Simulation summary

HSE06 hybrid DFT gives Pb2Mn3O8 [C2/m] a computed least direct gap of 2.54 eV.

HSE06 hybrid DFT predicts that cubic strontium titanium oxide [Pm-3m] has a computed least direct gap of 3.73 eV. As measured, it has a smallest direct gap of 3.77 eV (cubic perovskite, single crystal, 300 K, spectroscopic ellipsometry).